Calculated properties

We ran r2SCAN+rVV10 on Al2BiAs (space group I-42d) (at 600 K) and found that its phononic part of the thermal conductivity for heat flow along the crystallographic a axis is 8.6 W/m-K, its κph ∥ b is 8.6 W/m-K and its c-axis lattice thermal conductivity is 7.5 W/m-K.

We ran r2SCAN on Ca2MnN3 (space group P-1) (at 600 K) and found that its lattice component of thermal conductivity (κl) is 2.4 W/m-K, its lattice thermal conductivity κl in the absence of isotopic disorder is 2.4 W/m-K, its κL at 100 nm grain size is 2.1 W/m-K, its lattice thermal diffusivity is 0.82 mm²/s, its isochoric heat capacity Cv is 2.86 MJ/(m³ K) and its heat-capacity-weighted relative anharmonic linewidth (% of phonon frequency) is 4.8.

As measured, Li2TiO3 (C2/c) has a thermal conductivity of 3 W/(m K) (polycrystal, 300 K, laser flash diffusivity and heat capacity). When β-Li2TiO3 (space group C2/c) (at 300 K) is calculated with r2SCAN, the phononic part of the thermal conductivity for heat flow along the crystallographic a axis is 3.1 W/m-K, the κph ∥ b is 3.4 W/m-K and the c-axis lattice thermal conductivity is 2.5 W/m-K.

When AlSiP3 (space group Pnma, No. 62) (300 K) is calculated with r2SCAN, the phononic part of the thermal conductivity for heat flow along the crystallographic a axis is 13 W/m-K, the κph ∥ b is 11 W/m-K and the c-axis lattice thermal conductivity is 10 W/m-K.

We ran r2SCAN on ordered In0.125Ga0.875As (space group F-43m, No. 216) (600 K) and found that its lattice component of thermal conductivity (κl) is 11 W/m-K, its lattice thermal conductivity κl in the absence of isotopic disorder is 11 W/m-K, its κL at 100 nm grain size is 5.9 W/m-K, its lattice thermal diffusivity is 6.4 mm²/s, its isochoric heat capacity Cv is 1.74 MJ/(m³ K) and its heat-capacity-weighted relative anharmonic linewidth (% of phonon frequency) is 1.3.

When Al2O3 (R-3c) is measured, the thermal conductivity is 37.7 W/(m K) (in the basal plane, 295 K, lock-in micro-thermography). When Al2O3 (α (sapphire), R-3c) is measured, the thermal conductivity is 35 W/(m K) (single crystal, along c). We ran r2SCAN on theta-Al2O3 (300 K) and found that its phononic part of the thermal conductivity for heat flow along the crystallographic a axis is 28 W/m-K, its κph ∥ b is 51 W/m-K and its c-axis lattice thermal conductivity is 34 W/m-K.

We ran r2SCAN on Cr3InMn2Se8 (space group R-3m, No. 166) (300 K) and found that its lattice component of thermal conductivity (κl) is 6.7 W/m-K, its lattice thermal conductivity κl in the absence of isotopic disorder is 6.8 W/m-K, its κL at 100 nm grain size is 3.3 W/m-K, its lattice thermal diffusivity is 3.9 mm²/s, its isochoric heat capacity Cv is 1.73 MJ/(m³ K) and its heat-capacity-weighted relative anharmonic linewidth (% of phonon frequency) is 0.89.

When SnZn2SiAs4 (space group I-42m, No. 121) (300 K) is calculated with r2SCAN, the lattice component of thermal conductivity (κl) is 17 W/m-K, the lattice thermal conductivity κl in the absence of isotopic disorder is 18 W/m-K, the κL at 100 nm grain size is 6.5 W/m-K, the lattice thermal diffusivity is 10 mm²/s, the isochoric heat capacity Cv is 1.65 MJ/(m³ K) and the heat-capacity-weighted relative anharmonic linewidth (% of phonon frequency) is 0.61.

We ran r2SCAN on Y2C3N6 (space group C2/m, No. 12) (600 K) and found that its phononic part of the thermal conductivity for heat flow along the crystallographic a axis is 3.3 W/m-K, its κph ∥ b is 3.5 W/m-K and its c-axis lattice thermal conductivity is 6.3 W/m-K.

When Ca2Ge3O8 (space group C2/m) (at 300 K) is calculated with r2SCAN, the phononic part of the thermal conductivity for heat flow along the crystallographic a axis is 7.4 W/m-K, the κph ∥ b is 6.1 W/m-K and the c-axis lattice thermal conductivity is 10 W/m-K.

We ran r2SCAN on LaGaOS2 (space group Pca21) (at 600 K) and found that its phononic part of the thermal conductivity for heat flow along the crystallographic a axis is 2.7 W/m-K, its κph ∥ b is 1.5 W/m-K and its c-axis lattice thermal conductivity is 3.4 W/m-K.

We ran r2SCAN on Al2Ba3N4 (space group Pnna, No. 52) (600 K) and found that its phononic part of the thermal conductivity for heat flow along the crystallographic a axis is 1.0 W/m-K, its κph ∥ b is 3.6 W/m-K and its c-axis lattice thermal conductivity is 1.0 W/m-K.

We ran r2SCAN+rVV10 on CuSr2O2I2 (space group I4/mmm, No. 139) (600 K) and found that its lattice component of thermal conductivity (κl) is 1.6 W/m-K, its lattice thermal conductivity κl in the absence of isotopic disorder is 1.6 W/m-K, its κL at 100 nm grain size is 1.3 W/m-K, its lattice thermal diffusivity is 0.92 mm²/s, its isochoric heat capacity Cv is 1.77 MJ/(m³ K) and its heat-capacity-weighted relative anharmonic linewidth (% of phonon frequency) is 6.8.

When Sr2GeTe2S2 (space group P21/m, No. 11) (300 K) is calculated with r2SCAN+rVV10, the lattice component of thermal conductivity (κl) is 0.68 W/m-K, the lattice thermal conductivity κl in the absence of isotopic disorder is 0.68 W/m-K, the κL at 100 nm grain size is 0.55 W/m-K, the lattice thermal diffusivity is 0.50 mm²/s, the isochoric heat capacity Cv is 1.36 MJ/(m³ K) and the heat-capacity-weighted relative anharmonic linewidth (% of phonon frequency) is 5.2.

We ran r2SCAN+rVV10 on ordered MgTe0.8S0.2 (space group P3m1, No. 156) (300 K) and found that its phononic part of the thermal conductivity for heat flow along the crystallographic a axis is 6.8 W/m-K, its κph ∥ b is 6.8 W/m-K and its c-axis lattice thermal conductivity is 3.7 W/m-K.

We ran r2SCAN+rVV10 on BiIn2Se4I (space group Pnma) (at 300 K) and found that its lattice component of thermal conductivity (κl) is 0.67 W/m-K, its lattice thermal conductivity κl in the absence of isotopic disorder is 0.67 W/m-K, its κL at 100 nm grain size is 0.57 W/m-K, its lattice thermal diffusivity is 0.49 mm²/s, its isochoric heat capacity Cv is 1.36 MJ/(m³ K) and its heat-capacity-weighted relative anharmonic linewidth (% of phonon frequency) is 4.3.

We ran r2SCAN on Cr3GaZn2Se8 (space group R-3m, No. 166) (600 K) and found that its lattice component of thermal conductivity (κl) is 3.8 W/m-K, its lattice thermal conductivity κl in the absence of isotopic disorder is 3.8 W/m-K, its κL at 100 nm grain size is 2.3 W/m-K, its lattice thermal diffusivity is 2.0 mm²/s, its isochoric heat capacity Cv is 1.93 MJ/(m³ K) and its heat-capacity-weighted relative anharmonic linewidth (% of phonon frequency) is 2.5.

We ran r2SCAN on alpha-AlAgO2 (600 K) and found that its lattice component of thermal conductivity (κl) is 18 W/m-K, its lattice thermal conductivity κl in the absence of isotopic disorder is 18 W/m-K, its κL at 100 nm grain size is 14 W/m-K, its lattice thermal diffusivity is 5.2 mm²/s, its isochoric heat capacity Cv is 3.45 MJ/(m³ K) and its heat-capacity-weighted relative anharmonic linewidth (% of phonon frequency) is 2.1.

When In2Ba4Se2S5 (space group P4/mbm, No. 127) (300 K) is calculated with r2SCAN+rVV10, the lattice component of thermal conductivity (κl) is 1.4 W/m-K, the lattice thermal conductivity κl in the absence of isotopic disorder is 1.4 W/m-K, the κL at 100 nm grain size is 1.1 W/m-K, the lattice thermal diffusivity is 1.0 mm²/s, the isochoric heat capacity Cv is 1.38 MJ/(m³ K) and the heat-capacity-weighted relative anharmonic linewidth (% of phonon frequency) is 2.2.

When alpha-Zn2BaAs2 (300 K) is calculated with r2SCAN, the lattice component of thermal conductivity (κl) is 2.2 W/m-K, the lattice thermal conductivity κl in the absence of isotopic disorder is 2.2 W/m-K, the κL at 100 nm grain size is 1.6 W/m-K, the lattice thermal diffusivity is 1.3 mm²/s, the isochoric heat capacity Cv is 1.72 MJ/(m³ K) and the heat-capacity-weighted relative anharmonic linewidth (% of phonon frequency) is 1.9.

When ordered W0.25Mo0.75Se2 (space group P-6m2, No. 187) (600 K) is calculated with r2SCAN+rVV10, the phononic part of the thermal conductivity for heat flow along the crystallographic a axis is 24 W/m-K, the κph ∥ b is 24 W/m-K and the c-axis lattice thermal conductivity is 0.77 W/m-K.

As measured, MgSiO3 (enstatite, Pbca) has a thermal conductivity of 4.47 W/(m K) (293 K) and a thermal conductivity of 4.5 W/(m K) (298 K, average of literature measurements, mostly 20-35 C). When MgSiO3 (space group Pbcn, No. 60) (300 K) is calculated with r2SCAN, the phononic part of the thermal conductivity for heat flow along the crystallographic a axis is 3.3 W/m-K, the κph ∥ b is 3.8 W/m-K and the c-axis lattice thermal conductivity is 8.8 W/m-K.

When Mg4TeSe2S (space group P-4m2, No. 115) (300 K) is calculated with r2SCAN+rVV10, the phononic part of the thermal conductivity for heat flow along the crystallographic a axis is 11 W/m-K, the κph ∥ b is 11 W/m-K and the c-axis lattice thermal conductivity is 6.2 W/m-K.

When AlFeLa2O6 (space group R-3, No. 148) (300 K) is calculated with r2SCAN+U, the lattice component of thermal conductivity (κl) is 3.6 W/m-K, the lattice thermal conductivity κl in the absence of isotopic disorder is 3.6 W/m-K, the κL at 100 nm grain size is 3.2 W/m-K, the lattice thermal diffusivity is 1.3 mm²/s, the isochoric heat capacity Cv is 2.81 MJ/(m³ K) and the heat-capacity-weighted relative anharmonic linewidth (% of phonon frequency) is 3.0.